formula	symmetry	system	functional	remark	result	lab value
antifluorite Mg2Ge	Fm-3m	-	rev-vdW-DF2	-	single-crystal elastic constant C33 111 GPa; single-crystal elastic constant C44 43.4 GPa; single-crystal elastic constant C66 43.4 GPa	C44 = 47 GPa (single crystal, 298 K, adiabatic)
B2 cesium auride	-	-	PBE0	-	formation energy -0.28 eV atom⁻¹	-
niobium tin carbide MAX phase	P63/mmc, no. 194	-	rVV10	-	formation energy -0.36 eV atom⁻¹	-
MgCu2-type CePt2	-	-	revPBE	-	a-axis lattice constant 7.811 Å	a = 7.73 Å (polycrystal, X-ray diffraction)
UB2 (uranium diboride)	P6/mmm, no. 191	-	LDA	-	a-axis lattice constant 3.027 Å; c-axis lattice parameter 3.979 Å	a = 3.129, c = 3.989 Å (hexagonal, B-rich)
half-Heusler ErPdBi	-	-	PBE+D3	-	K0 90 GPa	-
FeGa3 (iron trigallide)	P42/mnm, no. 136	-	r2SCAN+D3	-	calculated minimum vertical gap between the valence and conduction bands 0.88 eV	-
CsCl-type TmAu	Pm-3m	-	BLYP	-	a-axis lattice constant 3.609 Å	a = 3.52 Å (diffraction)
BiPS4	Ibca	-	revPBE+D3	-	formation energy -0.36 eV atom⁻¹	-
rock-salt thorium monocarbide	-	-	r2SCANh	-	a-axis lattice constant 5.368 Å	a = 5.325 Å (NaCl type)
HoVO4 (holmium orthovanadate)	I41/amd, no. 141	-	r²SCAN	-	single-crystal elastic constant C33 327 GPa; single-crystal elastic constant C44 49.8 GPa; single-crystal elastic constant C66 19.8 GPa	C33 = 310.5 GPa, C44 = 48.5 GPa, C66 = 16.1 GPa
Cs2Hg6S7	P42nm, no. 102	-	rVV10	-	average volume per atom 28.6 Å³/atom	volume = 27.62 Å³/atom (215 K, diffraction)
Cs2CuCl4 (cesium tetrachlorocuprate)	Pnma, no. 62	-	PBE0	-	total magnetic moment per atom 0.14 μ_B/atom	Cs2CuCl4 (I4/mmm): saturation moment per atom = 0.1457 μB (along c, 2 K, magnetometry)
LiGdF4	I41/a	-	r2SCAN+D4	-	a-axis lattice constant 5.192 Å; c-axis lattice parameter 10.946 Å	-
Y2Mo4O15	P21/c, no. 14	on the r2SCAN structure	an optimally tuned hybrid with spin-orbit coupling	-	calculated minimum vertical gap between the valence and conduction bands 5.79 eV	-
D022 NbAl3	I4/mmm	-	OFR2	-	average volume per atom 15.7 Å³/atom	-
TaCl5	C2/m	-	GGA-PBE	-	a-axis lattice constant 20.511 Å; lattice parameter b 19.087 Å; c-axis lattice parameter 6.633 Å; β 91.37 deg	-
SrB4O7 (strontium tetraborate)	Pmn21, no. 31	-	SCAN	-	formation energy -2.85 eV atom⁻¹	formation enthalpy = -3332.6 kJ/mol (orthorhombic, 298 K)
diamond cubic silicon	Fd-3m, no. 227	-	PBE0	-	TO phonon wavenumber at the Brillouin zone centre 531 cm-1; ωLO(Γ) 531 cm-1	zone-centre TO phonon = 521 cm⁻¹ (diamond, 298 K, Raman scattering), zone-centre LO phonon = 520 cm⁻¹ (diamond, degenerate with TO, Raman)
thenardite-type cadmium orthosilicate	-	-	rVV10	-	a-axis lattice constant 6.088 Å; lattice parameter b 9.950 Å; c-axis lattice parameter 12.019 Å	a = 6.011 Å (single crystal, single-crystal X-ray diffraction, on the paper's own axes)
NaInTe2	I4/mcm, no. 140	on the r2SCAN+rVV10 structure	evGW0	-	calculated electronic band gap 1.78 eV	-
hausmannite (manganese(II,III) oxide)	-	-	r2SCAN+rVV10	-	spin moment of manganese 3.89 μB	ordered moment = 4.34 μB (hausmannite, for Mn, 4.7 K, tetrahedral A site)
NiPS3 (nickel phosphorus trisulfide)	C2/m, no. 12	-	AM05	it relaxed far from the starting structure; in its own antiferromagnetic order	total magnetic moment per atom 0.00 μ_B/atom	-
CaMg2Bi2	P-3m1, no. 164	on the r2SCAN+rVV10 structure	G0W0 from r2SCAN	-	calculated minimum vertical gap between the valence and conduction bands 1.48 eV	-